{"formula": "Cu2HfO3", "sg": "P21/c", "xc": "DFT-r2SCAN", "ρ [g/cm³]": 7.57, "E_hull (compound itself excluded from the hull) [meV/atom]": 76, "cohesive energy per atom [eV/atom]": 5.86}
{"formula": "triclinic Ga3C", "sg": "P-1", "xc": "DFT-r2SCAN", "net spin moment [Bohr magnetons per atom]": 0.0}
{"formula": "orthorhombic La2TbTiO6", "sg": "Pmc2_1", "xc": "r²SCAN+U", "remark": "4f moments left out", "largest local moment [Bohr magnetons]": 0.65, "magnetic polarization J [T]": 0.00, "E(lowest non-FM order) − E(FM) [meV per magnetic atom]": -4}
{"formula": "monoclinic Bi6Po2Te4Se3", "sg": "C2/m", "xc": "rev-vdW-DF2", "average volume per atom [A^3/atom]": 33}
{"formula": "Bi2CdS4", "sg": "C2/m", "xc": "r²SCAN+rVV10", "enthalpy of formation [eV/atom]": -0.6}
{"formula": "Fe6GaGe", "sg": "P4/mmm", "xc": "DFT-r2SCAN", "compression modulus [GPa]": 162}
{"formula": "monoclinic iron(II) oxide (FeO)", "sg": "C2/c", "experiment": "FeO (Fm-3m): ordered moment 4.03 μB (for Fe, for the composition Fe₀.₉₉O, at 8 K, by neutron diffraction, on a powder)", "xc": "r²SCAN+U", "largest local moment [Bohr magnetons]": 3.37, "magnetic polarization J [T]": 0.00, "E(lowest non-FM order) − E(FM) [meV per magnetic atom]": -60}
{"formula": "ScAl3O6", "sg": "Pbca", "xc": "DFT-r2SCAN", "enthalpy of formation [eV/atom]": -3.4}